KRhF<sub>6</sub> in R-3, rhombohedral; WC; net magnetic moment μ 0.25 μ_B/atom
scheelite zirconium germanate; r2SCAN; lowest zone-center optical phonon frequency (negative if imaginary) 169.3 cm⁻¹; mean electronic dielectric constant ε<sub>∞</sub> 4.529; orientationally averaged refractive index in the long-wavelength limit 2.128; optical birefringence (extraordinary minus ordinary) -0.058
Ge5SSe2Te2 in Cm; PBEsol (remark: doubtful: the gap is so narrow that the bands may be inverted); electron band mass 0.11 mₑ
w-aluminum nitride; r2SCAN+rVV10; cell volume per atom 10.4 A^3/atom; vs experimental value: volume = 10.43 Å³/atom (diffraction)
Mg<sub>4</sub>PdTl in I422, tetragonal; r2SCAN+rVV10; formation enthalpy -0.20 eV atom⁻¹
Sb<sub>4</sub>Se<sub>4</sub>ICl<sub>3</sub> in Cm, monoclinic; rVV10; B<sub>0</sub> 25 GPa
Au<sub>3</sub>Cu in Cmmm, orthorhombic; optB88-vdW; formation enthalpy 0.01 eV atom⁻¹; vs experimental value: Au3Cu (phase not stated): formation enthalpy = -16.1 kJ/mol (298 K)
CsCd<sub>4</sub>Bi<sub>3</sub> in P4/mmm, tetragonal; r2SCAN+SOC; near-Fermi-level density of states (DOS, window half-width ≈ 0.2 eV) 0.119 states/eV per atom
In<sub>5</sub>NAs<sub>3</sub>Sb in R3m, rhombohedral, pressurized to 2 GPa; r2SCAN; a-axis length 4.173 angstrom; unit cell dimension c 51.98 angstrom; volumetric mass density 5.941 g/cm3; average nearest-neighbour interatomic distance 2.496 angstrom; d<sub>min</sub>(As–first shell) 2.577 angstrom; distance from As to its farthest first-shell neighbor 2.641 angstrom
zinc-blende CdSe in F-43m; LDA; cell volume per atom 27.5 A^3/atom; vs experimental value: CdSe (P63mc): volume = 28.05 Å³/atom (diffraction)
Rb4Li2BiSb in Amm2; HSE06; theoretical lowest direct band-gap energy E<sub>dir</sub> 1.210 eV
CrAl4 in Im-3m; vdW-DF3-opt1; Hill shear modulus 68.63 GPa; E<sub>Hill</sub> 164.7 GPa; second-order elastic constant C<sub>11</sub> 195.8 GPa; second-order elastic constant C<sub>12</sub> 39.29 GPa; second-order elastic constant C<sub>44</sub> 62.88 GPa; highest Gamma-point phonon wavenumber of the calculated cell 418.3 cm⁻¹